Simulation summary

With rVV10, we obtain for C7H8N4S (P21) (at 1 GPa) a volume of 9.4 Å3/atom. In the lab, C7H8N4S (P21) at ambient pressure shows a volume of 10.49 Å³/atom (296 K, diffraction).
Calculations on gamma-titanium aluminide (+1% uniaxial deformation along [001], cell otherwise fixed) with EAM (force field) yield an energy relative to the unstrained structure of 1.098 meV per atom and an axial stress under uniaxial loading (tensile positive) of 2.105 GPa.